Calculations on La2VIr3P4 in P-4m2 with DFT (r2SCAN) yield a magnetic moment of 0.00 μ_B/atom.

Calculations on Nb3OBr7 in P3m1 with r²SCAN+rVV10 yield a NN Nb–O separation of 2.07 Å and a NN Nb–Br separation of 2.54 Å.

With DFT (r2SCAN), we obtain for Ti₃Cu₄In in P4/mmm a NN Cu–In separation of 2.68 Å and a NN Ti–Cu separation of 2.68 Å.

With DFT (r2SCAN), we obtain for Ba₂IrO₄ in P4/mmm an electron effective mass mn* (density of states) of 12 m₀, a Nc at 300 K of 1e+21 cm^-3, an energy difference from the first conduction band to the next with the same spin of 0.00 eV, a mh of 12 m₀, a mdh* of 15 m₀ and a NV (300 K) of 1.4e+21 cm^-3.

Calculations on Pb₂ZrTiO₆ in R3m with DFT (r2SCAN) yield an electron effective mass m* of 1.70 m₀.

With DFT (r2SCAN), we obtain for LaScF₆ in Fm3̄m a NN Sc–F separation of 2.02 Å and a NN La–F separation of 2.34 Å.

Calculations on Sr₂UNpN₆ in C2/m with DFT (r2SCAN) yield a 4d-projected local density of states at the Fermi level per eV per strontium atom of 0.062, a 6d-projected local density of states at the Fermi level per eV per uranium atom of 0.087, a 5f-projected local density of states at the Fermi level per eV per uranium atom of 0.49, a 6d-projected local density of states at the Fermi level per eV per neptunium atom of 0.077, a 5f-projected local density of states at the Fermi level per eV per neptunium atom of 0.50 and a 2p-projected local density of states at the Fermi level per eV per nitrogen atom of 0.52.

With DFT (r2SCAN), we obtain for K₄MgZnSn₂ in C2/m an average Bader charge of K of 0.73 e, an average Bader charge of Mg of 1.13 e, an average Bader charge of Zn of -0.45 e and an average Bader charge of Sn of -1.79 e.

Calculations on TiRhIrIn in F-43m with DFT (r2SCAN) yield a spectral reflectance R(λ) at 450 nm of 51 %, a spectral reflectance R(λ) at 550 nm of 45 %, a spectral reflectance R(λ) at 633 nm of 50 % and a spectral reflectance R(λ) at 650 nm of 51 %.

With DFT (r2SCAN), we obtain for CoPt₅P in P4/mmm a 3d-projected local density of states at the Fermi level per eV per cobalt atom of 0.41, a 5d-projected local density of states at the Fermi level per eV per platinum atom of 0.40 and a 3p-projected local density of states at the Fermi level per eV per phosphorus atom of 0.14.

Calculations on MoNi6Al in P4/mmm with DFT (r2SCAN) yield an unscreened Drude plasma energy of 2.77 eV, a minimum unscreened plasma energy over polarizations of 2.29 eV, a lowest bulk plasmon energy of 13.15 eV, a plasmonic figure of merit −ε′/ε″ at 633 nm of 0.27, a solar absorptivity of the opaque material of 34 % and a visible light transmittance of a 10 nm film of 12 %.

With DFT (r2SCAN), we obtain for Ta₄Ru₅Zn in P4/mmm an unscreened Drude plasma energy of 3.82 eV, a minimum unscreened plasma energy over polarizations of 1.03 eV, a lowest bulk plasmon energy of 16.28 eV, a solar absorptivity of the opaque material of 45 %, a visible light transmittance of a 10 nm film of 17 % and a hyperbolic spectral bandwidth Δ(ħω) of 0.25 eV.

Calculations on Ti₆NbMn₂ in C2/m with DFT (r2SCAN) yield a NN Ti–Mn separation of 2.53 Å and a NN Nb–Mn separation of 2.66 Å.

In experiments on Li2MgGeO4 (Pmn21), the band gap is 5.47 eV (orthorhombic Pmn2_1, powder, 300 K, diffuse reflectance spectroscopy). Calculations on Li₂MgGeO₄ in Pmn2₁ with hybrid DFT (HSE06) yield a calculated bandgap of 5.85 eV.

Calculations on BaMo₆Te₃S₃ in P6̄ with r²SCAN+rVV10 yield a density of states at the Fermi level with spin-orbit coupling of 0.012 per eV per atom.

Calculations on C₂₇H₂₄FeN₂ in P1 with r²SCAN+rVV10 shifted to the HSE06 gap yield a direct absorption onset at α = 1 μm⁻¹ of 3.59 eV, a calculated optical absorption onset relative to Eg of 0.06 eV, a direct absorption onset at α = 10 μm⁻¹ of 4.20 eV, a direct optical absorption coefficient α at λ = 589 nm of 0.00 per μm and an ideal PCE at 0.5 μm absorber thickness (direct transitions only) of 0.6 %.